Computed values

Mn3Co3Si2 (R3m) / DFT-r2SCAN / cell volume per atom: 11.7 Å^3/atom
Rh2Cu5NiPd4 (I4mm) / DFT-PBEsol / cell volume per atom: 12.8 Å^3/atom
cubic LaFeF6 (Fm-3m, cubic) / DFT-r2SCAN / cell volume per atom: 19.4 Å^3/atom
monoclinic ZrGeO4 (P2_1/c, monoclinic) / DFT-r2SCAN / cell volume per atom: 11.0 Å^3/atom [experiment: ZrGeO4 (I41/a): volume 10.41 Å³/atom (diffraction)]
monoclinic In5GeSe2S2 (C2/m, monoclinic) / PET-OMat-S (machine-learned potential) / cell volume per atom: 24.3 Å^3/atom
Ge3Sn3Si2 (Cm) / GFN1-xTB (tight binding) / cell volume per atom: 26.4 Å^3/atom
Na3BaSr2AsSb2 (Amm2) / DFT-PBEsol / cell volume per atom: 30.7 Å^3/atom
monoclinic MgCd2S2Te (Cm, monoclinic) / DFT-PBEsol / cell volume per atom: 27.0 Å^3/atom